SeO (space group P3121) by r2SCAN+rVV10 -> volume 21.6 Å³/atom
PtSnCO₆ (space group P2₁) by r2SCAN+rVV10 -> volume 11.9 Å³/atom
GaTi₃O₆ (space group P1̄) by r2SCAN+U -> volume 12.0 Å³/atom
Y₂MgTe₄ (space group P1̄), treated as non-magnetic by r2SCAN+rVV10 -> volume 32.4 Å³/atom
Ti2Ni9Si (space group R-3m) by r2SCAN -> volume 11.1 Å³/atom
PtCu₂P₂ (space group I4/mcm) by r2SCAN+rVV10 -> volume 14.6 Å³/atom
TiRu₂ (space group P2₁/m) by r2SCAN -> volume 14.2 Å³/atom
TiSi₂N₄ (space group P3̄m1) by r2SCAN -> volume 10.4 Å³/atom
ScHf(CN2)2N (space group P21/m) by r2SCAN+rVV10 -> volume 12.2 Å³/atom
SrAu₅Al₂As (space group P1) by r2SCAN -> volume 19.7 Å³/atom
CsMn₄NCl₆ (space group F4̄3m) by r2SCAN+U+rVV10 -> volume 24.4 Å³/atom
NbWMn6 (space group P4/nmm) by r2SCAN -> volume 15.5 Å³/atom
rock salt YN (space group Fm3̄m) by r2SCAN -> volume 14.7 Å³/atom; vs observed: volume = 14.50 Å³/atom (diffraction)
BaNiAlSi₂ (space group R3̄m) by r2SCAN -> volume 20.1 Å³/atom
Ca₂CoO₄ (space group Pnma) by r2SCAN -> volume 13.9 Å³/atom
ScCuSn (space group F4̄3m) by r2SCAN -> volume 19.8 Å³/atom